At the PBEsol level, SrMg2Cd2 in I4/mmm, no. 139 shows a mass per unit volume of 4.52 g/cm³ and a density of states at the Fermi level of 0.57 per eV per atom.
At the r2SCAN level, Na2MgSiS4 in Pc shows a static dielectric constant of 6.
At the r2SCAN+rVV10 level, LiBr3·2H2O in P1, no. 1 shows a volume of 16 A^3/atom.
At the r2SCAN level, CuScTe2 in P3m1, no. 156 (remark: without LO-TO splitting) shows a highest optical phonon frequency at Γ of 231 cm⁻¹.
At the r2SCAN+rVV10 level, KSnSb in P63mc shows an electron band mass of 0.27 mₑ.
At the r2SCAN level, Li3PdSi in R3m, no. 160 shows a magnetic moment per atom of 0.0 μB/atom.
Experimentally, Al2O3 (corundum, R-3c) has a highest zone-centre phonon of 751 cm⁻¹ (ceramic, Raman backscattering). At the r2SCAN level, theta-aluminum oxide (remark: without LO-TO splitting) shows a highest optical phonon frequency at Γ of 843 cm⁻¹.
According to r2SCAN with independent particles and HSE06's gap, Sr3Sn2GeTe6 in Pm, no. 6 (gap: HSE06, wavelength: 589, thickness: 500) has an IPA optical dielectric constant of 12.65.